formula	space group	method	volume per atom [Å³/atom]	lab value
tantalum ditelluride	#194	PBE+D3(BJ)	25.1	TaTe2 (C2/m): volume = 26.32 Å³/atom (diffraction)
otavite (CdCO3)	R-3c	PBEsol	11.5	volume = 11.39 Å³/atom (diffraction)